First-principles data

## Sn3Sb2Se6 [P-31m]
PET-OMAD-S (machine-learned potential) results
C$_{44}$: 27.34 GPa
polycrystalline Poisson's ratio ν (Hill average): 0.313
polycrystalline longitudinal sound velocity: 3.376 km/s
transverse wave speed c$_{T}$ in a polycrystalline solid: 1.760 km/s
elastic Debye temperature θ$_{D}$: 193.6 K

## Sc2TiZn [P4/mmm]
PBEsol results
elastic Debye temperature θ$_{D}$: 386.8 K

## In3GaAlAs2Sb3 [Cm]
HSE06 results
m$_{e}$*: 0.04 m_0

## SbF3 [Ama2], at 0.5 GPa
r2SCAN+D3(BJ) results
mean atomic volume: 15.5 Å³ per atom
lab value: SbF3 (Ama2) at ambient pressure: volume 16.76 Å³/atom (diffraction)

## InAgSc$_{2}$ [No. 225]
AM05 results
remark: without LO-TO splitting
highest phonon wavenumber at q = 0 (without LO–TO splitting): 201 cm-1

## CaIn2Te4 [I4/m]
mBEEF results
m$_{e}$*: 0.36 m_0

## CrHfAs2 [P-3m1]
r2SCAN results
theoretical VBM–CBM gap: 0.00 eV

## AuCuBaF$_{6}$ [No. 5]
HSE06 results
maximum spin magnetic moment on a single atom: 0.786 μ_B

## AlPd$_{3}$ [No. 221], on the lattice of Pd3In
LDA results
theoretical VBM–CBM gap: 0.00 eV

## IrPt [P4/nmm], on the lattice of FePt
TM results
average DOS within approximately ±0.2 eV of the Fermi level: 1.062 states/eV per atom
average Fermi velocity: 4.680 10⁵ m/s

## Ta$_{2}$Se [No. 129], +2.4% uniaxial strain along [100]
HSE06+D3(BJ) results
mean atomic volume: 17.3 Å³ per atom
lab value: unstrained Ta2Se (P4/nmm): volume 18.67 Å³/atom (diffraction)

## Na2SO4 [I-42m]
PBEsol results
lowest optical-branch frequency at the BZ center (negative for an imaginary mode): 82.34 cm-1
average electronic part of the relative permittivity: 1.983
zero-frequency electronic refractive index (directional average): 1.408
birefringence n$_{∥}$ − n$_{⊥}$ relative to the optic axis: 0.003
lab value: Na2SO4 (Fddd): refractive index 1.48 (at 589 nm); Na2SO4 (thenardite, Fddd): size of the birefringence 0.013

## Ag$_{3}$Zr$_{2}$Ge [No. 25]
PBEsol results
remark: without LO-TO splitting
highest phonon wavenumber at q = 0 (without LO–TO splitting): 218 cm-1

## Zn$_{6}$S$_{3}$TeSe$_{2}$ [No. 5]
PBEsol results
polycrystalline longitudinal sound velocity: 4.666 km/s
transverse wave speed c$_{T}$ in a polycrystalline solid: 2.467 km/s
elastic Debye temperature θ$_{D}$: 294.9 K

## CoMo [No. 123]
LDA (VWN) results
average DOS within approximately ±0.2 eV of the Fermi level: 0.651 states/eV per atom
average Fermi velocity: 5.253 10⁵ m/s

## 10H-ZnS, -1.5% biaxial strain in the (11-20) plane
r2SCAN results
remark: without LO-TO splitting
highest phonon wavenumber at q = 0 (without LO–TO splitting): 350 cm-1
lab value: unstrained ZnS (F-43m): highest zone-centre phonon 277 cm⁻¹ (Raman scattering at room temperature)

## L21 AlRu$_{2}$Nb
HISS results
mean atomic volume: 14.2 Å³ per atom
lab value: volume 14.43 Å³/atom (diffraction)

## Pb2CdSn2S5 [R-3m], -0.75% biaxial strain in the (0001) plane
r2SCAN+rVV10 results
theoretical minimum direct band gap: 0.415 eV

## Zn$_{3}$RhCa$_{2}$ [No. 166]
LDA results
average DOS within approximately ±0.2 eV of the Fermi level: 0.647 states/eV per atom

## HgCdS$_{2}$ [No. 122], +1% biaxial strain in the (100) plane
r2SCAN results
remark: without LO-TO splitting
highest phonon wavenumber at q = 0 (without LO–TO splitting): 281 cm-1

## CrSbF$_{6}$ [No. 148], on the lattice of MoSbF6
r2SCAN results
remark: without LO-TO splitting
highest phonon wavenumber at q = 0 (without LO–TO splitting): 560 cm-1

## AgCu$_{5}$Si [No. 123]
HSE06 results
ΔH$_{f}$: 0.08 eV/atom

## NbTa$_{2}$ZrSi$_{2}$ [No. 8]
PBEsol results
room-temperature resistivity: 32.3 μΩ cm

## ZnMg$_{5}$Te$_{6}$ [No. 162], +2% uniaxial strain along [0001]
PET-MAD-S 1.6 (machine-learned potential) results
mean atomic volume: 26.3 Å³ per atom